{"formula": "PbTe(11-20)", "sg": "P6_3/mmc", "case": "film thickness 9.0 Å", "xc": "HISS", "E_vac − E_CBM [eV]": 3.80, "experimental value": "PbTe (Fm-3m): electron affinity 4.6 eV"}
{"formula": "Rb2PdH4(100)", "sg": "I4/mmm", "case": "film thickness 6.0 Å", "xc": "AM05", "E_vac − E_CBM [eV]": 1.00}
{"formula": "InGa2B2Sb5(11-20)", "sg": "R3m", "case": "film thickness 8.2 Å", "xc": "DFT-LDA", "E_vac − E_CBM [eV]": 4.39}
{"formula": "RbAgHgTe2(100)", "sg": "C2/m", "case": "film thickness 6.9 Å", "xc": "DFT (r2SCAN)", "E_vac − E_CBM [eV]": 3.05}
{"formula": "YbF3", "sg": "Pnma", "case": "(010) surface, 6.8 Å film", "xc": "DFT (PBEsol)", "remark": "4f levels left out", "E_vac − E_CBM [eV]": 2.36}
{"formula": "GaAl2B2As5(11-20)", "sg": "R3m", "case": "film thickness 3.8 Å", "xc": "DFT (r2SCAN)", "E_vac − E_CBM [eV]": 4.23}
{"formula": "SnSe(110)", "sg": "I4/mmm", "case": "film thickness 6.0 Å", "xc": "mBEEF", "E_vac − E_CBM [eV]": 3.94, "experimental value": "SnSe (orthorhombic (GeS-type, Pnma)): electron affinity 4.03 eV ((100) face, photoemission plus optical absorption)"}
{"formula": "ZnHfN2(11-20)", "sg": "R-3m", "case": "film thickness 8.3 Å", "xc": "vdW-DF3-opt1", "E_vac − E_CBM [eV]": 3.14}
{"formula": "CsCaSbCl6(11-20)", "sg": "P312", "case": "film thickness 14.0 Å", "xc": "BLYP", "E_vac − E_CBM [eV]": 3.20}
{"formula": "MgPb2I6", "sg": "C2/m", "case": "sheet, 3 layers", "xc": "SCAN+rVV10", "E_vac − E_CBM [eV]": 3.61}
{"formula": "CdSnO3(11-20)", "sg": "R3c", "case": "film thickness 5.5 Å", "xc": "HISS+SOC", "E_vac − E_CBM [eV]": 4.41}
{"formula": "RbCu2I3(100)", "sg": "Pnma", "case": "film thickness 13.9 Å", "xc": "hybrid DFT (HSE06)", "E_vac − E_CBM [eV]": 1.88}
{"formula": "SrSn2Se3(110)", "sg": "Pmc2_1", "case": "film thickness 11.3 Å", "xc": "HISS", "E_vac − E_CBM [eV]": 3.16}
{"formula": "corundum-type V2O3(11-20)", "sg": "R-3c", "case": "film thickness 4.8 Å", "xc": "hybrid DFT (HSE06)", "remark": "doubtful", "E_vac − E_CBM [eV]": 4.34}
{"formula": "LaO2", "sg": "Immm", "case": "(010) surface, 13.2 Å film", "xc": "DFT (r2SCAN)", "E_vac − E_CBM [eV]": 1.40}
{"formula": "Li2TiO3(010)", "sg": "C2/c", "case": "film thickness 12.8 Å", "xc": "DFT (r2SCAN)", "E_vac − E_CBM [eV]": 4.32}
{"formula": "MgCd2SSe2", "sg": "Immm", "case": "(001) surface, 11.7 Å film", "xc": "BLYP", "E_vac − E_CBM [eV]": 4.86}
{"formula": "KNa2P(100)", "sg": "Pmmn", "case": "film thickness 9.8 Å", "xc": "DFT-LDA", "E_vac − E_CBM [eV]": 3.08}
{"formula": "K3VO4(100)", "sg": "I-42m", "case": "film thickness 11.1 Å", "xc": "r2SCAN+rVV10", "E_vac − E_CBM [eV]": 1.04}
{"formula": "MoTlOI4", "sg": "C2", "case": "2D slab, 3-layer", "xc": "r2SCAN+rVV10", "remark": "not the ground state", "E_vac − E_CBM [eV]": 5.21}
{"formula": "NaBeP(11-20)", "sg": "P6_3/mmc", "case": "film thickness 7.3 Å", "xc": "DFT (r2SCAN)", "E_vac − E_CBM [eV]": 2.64}
{"formula": "MgPbSe2", "sg": "R3m", "case": "(11-20) surface, 10.0 Å film", "xc": "DFT (r2SCAN)", "E_vac − E_CBM [eV]": 3.00}
{"formula": "PbSn2Se2Te(11-20)", "sg": "P3m1", "case": "film thickness 8.6 Å", "xc": "DFT (r2SCAN)", "E_vac − E_CBM [eV]": 3.59}
{"formula": "K2CdSbH(010)", "sg": "P2_1/m", "case": "film thickness 7.2 Å", "xc": "DFT (PBEsol)", "E_vac − E_CBM [eV]": 2.15}